Compound & Symmetry & Functional & Result & lab value \\
\hline
HfSnGe2O8 & I-4 & MACE-MPA-0 (machine-learned potential) & elastic stiffness c44 47.94 GPa; VRH Poisson's ratio 0.338; speed of sound (longitudinal, polycrystalline) 6.282 km s⁻¹; polycrystalline shear wave velocity 3.110 km s⁻¹; Debye temperature from elastic wave velocities 472.6 K & - \\
Al3N2P & P3m1 & PET-OMat-S (machine-learned potential) & elastic stiffness c44 68.37 GPa; VRH Poisson's ratio 0.266; Vickers hardness H_V from an empirical formula 10.80 GPa & - \\
GaAl3AsSb3 & R3m & PET-OMat-S (machine-learned potential) & elastic stiffness c44 26.67 GPa; VRH Poisson's ratio 0.256; Vickers hardness H_V from an empirical formula 4.522 GPa; speed of sound (longitudinal, polycrystalline) 4.598 km s⁻¹; polycrystalline shear wave velocity 2.635 km s⁻¹; Debye temperature from elastic wave velocities 285.6 K & - \\
Y4AsPSe3 & P-6m2 & PBEsol & elastic stiffness c44 6.63 GPa; largest normal-mode wavenumber at the simulation cell's Brillouin-zone center 257.1 1/cm; VRH Poisson's ratio 0.383; speed of sound (longitudinal, polycrystalline) 4.041 km s⁻¹; polycrystalline shear wave velocity 1.758 km s⁻¹; Debye temperature from elastic wave velocities 198.5 K & - \\
β-tritin tetranitride & - & PET-MAD-S 1.6 (machine-learned potential) & elastic stiffness c44 30.80 GPa; VRH Poisson's ratio 0.367; Vickers hardness H_V from an empirical formula 5.097 GPa; speed of sound (longitudinal, polycrystalline) 5.242 km s⁻¹; polycrystalline shear wave velocity 2.405 km s⁻¹; Debye temperature from elastic wave velocities 315.3 K & Sn3N4 (Fd-3m): nanoindentation hardness = 13 GPa (polycrystal, load 0.003 N, nanoindentation) \\
CoNiTe4 & P-3m1 & MACE-MPA-0 (machine-learned potential) & elastic stiffness c44 12.22 GPa & - \\
LiMgPdHg & F-43m & PBE & elastic stiffness c44 44.13 GPa; VRH Poisson's ratio 0.387 & - \\
LiAgO & I4/mmm & PBE & elastic stiffness c44 15.75 GPa; VRH Poisson's ratio 0.337; speed of sound (longitudinal, polycrystalline) 4.253 km s⁻¹; polycrystalline shear wave velocity 2.110 km s⁻¹; Debye temperature from elastic wave velocities 294.8 K & - \\
CrMoN2 & P63/mmc & PET-OMat-S (machine-learned potential) & elastic stiffness c44 193.3 GPa; VRH Poisson's ratio 0.268; speed of sound (longitudinal, polycrystalline) 8.612 km s⁻¹; polycrystalline shear wave velocity 4.851 km s⁻¹; Debye temperature from elastic wave velocities 770.6 K & - \\
InGaAlP3 & P3m1 & PET-OMAD-S+D3(BJ) (machine-learned potential) & elastic stiffness c44 31.44 GPa & - \\
Ge3Sn3P6N2 & P-6 & PET-MAD-S 1.6 (machine-learned potential) & elastic stiffness c44 21.11 GPa; largest normal-mode wavenumber at the simulation cell's Brillouin-zone center 687.3 1/cm & - \\
ordered GeTe0.25Se0.75 & R3m & PET-MAD-S 1.6 (machine-learned potential) & elastic stiffness c44 27.72 GPa; VRH Poisson's ratio 0.241; speed of sound (longitudinal, polycrystalline) 3.025 km s⁻¹; polycrystalline shear wave velocity 1.766 km s⁻¹; Debye temperature from elastic wave velocities 198.6 K & - \\